Calculated properties

crystal & space group & case & functional & remark & result & experiment \\
\hline
elpasolite AlH₆K₂Li & - & at 4.5 GPa & r²SCAN+D3(BJ)-ATM & - & volume 10.3 Å³ per atom & - \\
ordered Tl₂Sb₀.₅As₀.₅Bi & I4̄ & - & MACE-MPA-0 (machine-learned potential) & - & isotropic shear modulus μ (Hill approximation) 6.07 GPa; modulus of elasticity (Hill average) 17.07 GPa; elastic modulus C11 35.99 GPa; elastic modulus C12 27.02 GPa; elastic modulus C13 26.82 GPa; elastic modulus C33 37.97 GPa & - \\
AgCuCdGeSe3S & P1 & - & r²SCAN+rVV10 & doubtful: the gap is so narrow that the bands may be inverted & direction-averaged hole mass mh (harmonic mean) 0.186 m₀ & - \\
Ca2Rh3As & R-3m & - & r²SCAN-L & - & calculated electronic band gap 0.00 eV & - \\
AsCaFZn & P4/nmm & - & DFT (PBEsol) & - & elastic modulus C33 91.52 GPa; elastic modulus C44 29.54 GPa; longitudinal wave speed cL in a polycrystal 4.740 km/s & - \\
AsNO & Cc & on the lattice of PNO & r²SCAN+rVV10 & - & calculated minimum vertical band gap 3.992 eV & - \\
lanthanum scandium selenide (LaScSe₂) & R3m & - & r2SCAN meta-GGA & - & density of electronic states g(E) within roughly 0.2 eV on either side of the Fermi level 0.386 states/eV per atom; ⟨vF⟩ 3.095 10⁵ m/s; orientationally averaged unscreened plasma frequency 2.145 eV; direction-averaged ρλ 40.85 10⁻¹⁶ Ω m²; in-plane ρλ product 35.48 10⁻¹⁶ Ω m²; ρλ along the c-axis 58.58 10⁻¹⁶ Ω m² & - \\
Ca-Ni-Ag-Zn compound CaNi₂AgZn₂ & P3̄m1 & - & HSE06 hybrid DFT & without LO-TO splitting & highest optical phonon frequency at Γ 212 cm-1 & - \\
GeLa₃SSe & C2 & - & PET-OMAD-S (machine-learned potential) & - & highest zone-center phonon frequency of the computed cell 219.7 cm-1; formation energy referenced to the Immm phases of La₃GeSe₂ and La₃GeS₂ 1.369 meV per atom & - \\
rubidium strontium cadmium sulfide (Rb₂SrCd₂S₄) & C2/m & -2% biaxial strain in the (001) plane & HSE06 hybrid DFT & - & calculated electronic band gap 2.87 eV & - \\
15R-carborundum & - & at 15 GPa & r2SCAN meta-GGA & - & volume 9.7 Å³ per atom & SiC (P3m1) at ambient pressure: volume = 10.33 Å³/atom (diffraction) \\
ordered In₀.₅Al₀.₅P & I4̄2d & +1.5% biaxial strain in the (001) plane & DFT-LDA & - & min. optical phonon freq. at Γ (imag. as negative) 82.44 cm-1 & - \\